Compound	Symmetry	Case	Theory	Remark	Result	measured
BaZrAl4Si3Ge	Pm	-	PBE	doubtful: the k-mesh, or the interpolation on it, may be too coarse	density of electronic states g(E) within roughly 0.4 eV on either side of the Fermi level 0.371 states/eV per atom	-
Hf3 S1 Se7 Ta1	-	sheet	revPBE	-	work function Φ 4.85 eV	-
tetragonal lanthanum dicarbide	I4/mmm	neutral O interstitial defect, La-rich limit, 24-atom supercell	PBE	-	energy of formation -2.68 eV	-
cubic tin (Sn)	Fm$\bar{3}$m	(110) surface, 6.8 Å thick layer	BLYP	-	work function Φ 3.72 eV	Sn (I41/amd): work function 4.3 eV (clean surface)
trigonal Bi1 Ge1 Sb3 Te7	P3m1	neutral Sb vacancy (site 2 of 3), 36 atoms per supercell	rev-vdW-DF2	doubtful	total spin moment m$_s$ of the cell 0.024 μ_B; maximum site-projected spin moment 0.001 μ_B	-
monoclinic Cr1 Li2 O3 (010)	Cc	8.4 Å thick layer	LDA	-	ionization potential 5.01 eV	-
polar orthorhombic hafnia	Pca2$_1$	neutral O vacancy (4-fold site), 24 atoms per supercell	PBE0	doubtful	calculated maximum gap around the Fermi energy 3.075 eV	HfO2 (phase not stated): band gap 6.0 eV (gate dielectric)
Ag1 Ge1 Ti1	-	(10-10) film, approximately 12 Å thick, indexed in the ordered unit cell, with Zn on the outermost Ag sites	WC	-	density of electronic states g(E) within roughly 0.2 eV on either side of the Fermi level 0.677 states/eV per atom; near-E$_F$ spin polarization -6.09 %; maximum site-projected spin moment 0.560 μ_B	-
rhombohedral As4 Cd1 In4 S1 (11$\bar{2}$0)	R3m	4.3 Å thick layer	PBE	-	E$_{surf}$ 0.33 J/m2	-
cadmium thiogallate (CdGa$_2$S$_4$)	-	-	PBEsol	-	lattice constant a 5.519 Å; c-axis length 10.19 Å	a = 5.53 Å
tetragonal Al1 Ru2 Ta1	P4/mmm	-	PET-MAD-S 1.6 (machine-learned potential)	-	E$_f$ -0.74 eV per atom	-
hexagonal close-packed platinum (11$\bar{2}$0)	-	9.7 Å thick layer	RPBE	doubtful	density of electronic states g(E) within roughly 0.2 eV on either side of the Fermi level 1.670 states/eV per atom	-
berndtite (tin disulfide)	P$\bar{3}$m1	Sb substituting for Sn, sublattice concentration 1/9	PBE+D3(BJ)	doubtful	total spin moment m$_s$ of the cell 0.479 μ_B; maximum site-projected spin moment 0.072 μ_B	-
germanium selenide (GeSe)	-	sheet	PBE	-	ionization potential 4.57 eV	-
fcc iridium	Fm$\bar{3}$m	-	PBE	-	volume 14.5 Å³ per atom	volume 14.15 Å³/atom (diffraction)
B20 chromium monosilicide (001)	-	4.5 Å thick layer	PBEsol	doubtful	work function Φ 4.67 eV	CrSi (P213): work function 3.47 eV (298 K)